formula  symmetry  case  expt.  functional  remark  result
MgSn3Zn2O6  Cm, monoclinic  neutral tin monovacancy (site 3 of 3), calculated in a cell of 24 atoms  -  HSEsol  -  calculated widest gap near the Fermi level 1.834 eV; calculated gap between filled and empty levels 0.985 eV
Ga4Al4N7P  Pm, monoclinic  neutral gallium monovacancy (site 4 of 4), calculated in a cell of 32 atoms  -  DFT (PBEsol)  doubtful: the moment doesn't fit the electron count, so bands are partly filled on this k-mesh  calculated widest gap near the Fermi level 0.631 eV; calculated gap between filled and empty levels 0.000 eV
ZnSnAsSb  Cc  Pb substituting for Sn, 1 in 8  -  HISS  -  calculated widest gap near the Fermi level 0.657 eV; calculated gap between filled and empty levels 0.657 eV
tetragonal scheelite BiVO4  I41/a  S substituting for O, 6.25% S  -  TASK  -  calculated widest gap near the Fermi level 2.201 eV; calculated gap between filled and empty levels 2.201 eV
Zn6SSe5  Pmm2  As substituting for Se (site 2 of 3), 1 in 10  -  DFT (r2SCAN)  -  calculated widest gap near the Fermi level 1.514 eV; calculated gap between filled and empty levels 0.000 eV
CaCoS2O8  C2/m, monoclinic  -  -  DFT (r2SCAN)  -  calculated widest gap near the Fermi level 1.798 eV; calculated gap between filled and empty levels 1.798 eV
fergusonite YNbO4  C2/c, monoclinic  vanadium substitutional on niobium, on 1 of 4 sublattice sites  undoped YNbO4 (monoclinic fergusonite, C2/c): band gap 4.56 eV (powder, 300 K, diffuse reflectance)  optPBE-vdW  -  calculated widest gap near the Fermi level 2.811 eV; calculated gap between filled and empty levels 2.811 eV
Li5PS  P4/mmm  -  -  DD-r2SCANH  -  calculated widest gap near the Fermi level 2.758 eV; calculated gap between filled and empty levels 2.758 eV
Ca5CoO6  C2/m, monoclinic  neutral calcium monovacancy (site 1 of 3), calculated in a cell of 36 atoms  -  DFT (LDA)  doubtful  calculated widest gap near the Fermi level 0.564 eV
Ti3VO8  P2/m, monoclinic  -  -  DFT (r2SCAN)  doubtful  calculated widest gap near the Fermi level 0.523 eV
BaZnS2O8  P-3, trigonal  neutral sulfur monovacancy, calculated in a cell of 36 atoms  -  M05-2X  -  calculated widest gap near the Fermi level 6.422 eV; calculated gap between filled and empty levels 6.422 eV; net spin moment of the cell 6 μB; largest spin moment on one atom 1.326 μB
Pb3SnSSe3  Pmm2, orthorhombic  -  -  DFT (r2SCAN)  -  calculated widest gap near the Fermi level 0.242 eV; calculated gap between filled and empty levels 0.242 eV
MgZn5O6  P2  neutral O vacancy (next to 4 Zn), 24-atom cell  -  hybrid DFT (HSE06)  -  calculated widest gap near the Fermi level 2.727 eV; calculated gap between filled and empty levels 2.727 eV
SiBiTe3  -  neutral antisite silicon on the bismuth sublattice in a sheet, calculated in a cell of 30 atoms  -  hybrid DFT (HSE06)  -  calculated widest gap near the Fermi level 0.752 eV; largest spin moment on one atom 0.153 μB
SrS2  C2/c, monoclinic  nitrogen substitutional on sulfur, on 1 of 16 sublattice sites  SrS2 (C2/c): band gap 2.47 eV (nanostructure, diffuse reflectance)  hybrid DFT (HSE06)  -  calculated widest gap near the Fermi level 1.762 eV; calculated gap between filled and empty levels 1.762 eV; net spin moment of the cell 1 μB; largest spin moment on one atom 0.473 μB
Si2CN4  Pc, monoclinic  iron substitutional on silicon, on 1 of 8 sublattice sites  -  TASK  doubtful  calculated widest gap near the Fermi level 2.654 eV
KNiRhCl6  P312, trigonal  neutral interstitial krypton atom, calculated in a cell of 27 atoms  -  hybrid DFT (HSE06)  -  calculated widest gap near the Fermi level 3.461 eV; calculated gap between filled and empty levels 3.461 eV; net spin moment of the cell 6 μB; largest spin moment on one atom 1.666 μB
SrCa5O6  C2/m  -  -  DD-RSH-CAM  -  calculated widest gap near the Fermi level 6.996 eV; calculated gap between filled and empty levels 6.996 eV
FeIn2S4  I-42m, tetragonal  -  FeIn2S4 (alloy, Fd-3m): band gap 1.46 eV (20 K, optical transmission)  hybrid DFT (HSE06)  -  calculated widest gap near the Fermi level 1.745 eV; calculated gap between filled and empty levels 1.745 eV; largest spin moment on one atom 3.501 μB
Ca3Mg2Cu2P4  P-3m1  neutral Ca-on-Mg antisite, 33-atom cell  -  DFT (PBEsol)  -  calculated widest gap near the Fermi level 0.244 eV; calculated gap between filled and empty levels 0.244 eV
Cu2CdSiS2Se2  C2  -  -  hybrid DFT (HSE06)  -  calculated widest gap near the Fermi level 1.903 eV; calculated gap between filled and empty levels 1.903 eV
GeBi2Te4  R-3m, rhombohedral  calcium substitutional on bismuth, on 1 of 8 sublattice sites  undoped GeBi2Te4 (R-3m): band gap 0.18 eV  rVV10  -  calculated widest gap near the Fermi level 0.688 eV; calculated gap between filled and empty levels 0.000 eV
Sn5O6  P21/c, monoclinic  nitrogen substitutional on oxygen (site 3 of 3), 4.17% N-doped  -  HSE12s  doubtful: a hybrid seldom loses a moment, so this one has probably kept a false state from its start  calculated widest gap near the Fermi level 1.657 eV; calculated gap between filled and empty levels 0.000 eV; net spin moment of the cell 0.000 μB; largest spin moment on one atom 0.000 μB
Mg5ZnO6  P4/mmm, tetragonal  cadmium substitutional on zinc, on 1 of 4 sublattice sites  -  hybrid DFT (HSE06)  -  calculated widest gap near the Fermi level 3.937 eV; calculated gap between filled and empty levels 3.937 eV